compound; space group; system; experiment; theory; remark; result
cubic CaSn₃Se₃S; Pm-3m; -; -; r2SCAN meta-GGA; -; bulk modulus B 54 GPa
tetragonal calcium diazenide; I4/mmm; (100) surface, 8.9 Å thin film; -; DFT-LDA; doubtful: it includes the strain energy of another functional's geometry; surface energy σ 0.81 J m⁻²
β-silicon nitride; P6₃/m; neutral silicon self-interstitial, in the nitrogen-rich limit, using a cell of 28 atoms; -; DFT (PBE); -; defect formation energy 8.86 eV
trigonal titanium molybdenum aluminum carbide Ti₃Mo₃Al₂C₄; P3m1; -; -; DFT-LDA; -; mean density of states in a window of roughly ±0.4 eV centred on E_F 0.427 states/eV per atom
tetragonal yttrium nickel borocarbide; I4/mmm; (100) surface, 7.0 Å thin film; -; r2SCAN meta-GGA; doubtful: it includes the strain energy of another functional's geometry; surface energy σ 2.36 J m⁻²
Mo2CrN3; P-6m2; -; -; DFT-LDA; -; mean density of states in a window of roughly ±0.4 eV centred on E_F 0.630 states/eV per atom
rhombohedral Bi; R-3m; -; volume 35.39 Å³/atom (diffraction); MACE-MPA-0 (machine-learned potential); -; mean atomic volume 37.0 Å^3/atom
monoclinic barium diselenide; C2/c; (010) surface, 9.6 Å thin film; -; DFT-LDA; -; surface energy σ 0.68 J m⁻²